Simulation summary

1. TlSe-type TlInS2 (space group I4/mcm): PET-MAD-S 1.6 (machine-learned potential) volume 26 Å³/atom [experiment: TlInS2 (P63/mmc): volume 23.43 Å³/atom (diffraction)]
2. trigonal Hf2TiCN2 (space group P3m1): DFT (LDA) (remark: doubtful: it includes the strain energy of another functional's geometry) formation energy -1.8 eV/atom
3. Sc2ZnCd (space group Fm-3m): PET-OMAD-S (machine-learned potential) bulk modulus 72 GPa
4. rock-salt ZnO (space group Fm-3m): PBE+U calculated band gap 1.1 eV [experiment: ZnO (hexagonal): band gap 3.3 eV (4 K, direct)]
5. zinc-blende CdTe, under 4 GPa pressure: DFT-HSE06 calculated smallest direct gap 1.847 eV [experiment: CdTe (F-43m) at ambient pressure: band gap 1.47 eV (direct)]
6. tetragonal Na4MgZn3As4 (space group I-42m): DFT-PBEsol density 4.117 g/cm³, mean distance to the nearest neighbour 2.728 Å, lattice constant a 5.906 Å, lattice constant c 14.15 Å, mean distance from Mg to its 4 nearest neighbours 2.627 Å, mean distance from Zn to its 4 nearest neighbours 2.586 Å
7. tetragonal NbTaW2 (space group P4/mmm): DFT-PBE bulk modulus 239 GPa
8. wurtzite ZnS (space group P6_3mc), -2% uniaxial deformation along [0001]: DFT-PBEsol mean transverse strain 0.521 %
9. tetragonal LuBi2O4Br (space group P4/mmm): DFT-PBEsol lowest optical phonon at the zone centre (negative if imaginary) 58.59 cm⁻¹, mean lattice thermal conductivity at 300 K 6.341 W/(m K), lattice thermal conductivity across the c axis at 300 K 8.801 W/(m K), lattice thermal conductivity along the c axis at 300 K 1.421 W/(m K), mean lattice thermal conductivity at 300 K with a single isotope of each element 6.360 W/(m K)
10. bcc W: DFT-PBE volume 16 Å³/atom [experiment: volume 15.85 Å³/atom (298 K, diffraction)]
11. pyrite-type PtSb2 (space group Pa-3): DFT (LDA) calculated band gap 0.0 eV [experiment: band gap 0.1 eV (pyrite, indirect, optical absorption)]
12. CsCl-type MgLa: DFT (LDA) (remark: without LO-TO splitting) highest zone-center phonon 208 cm-1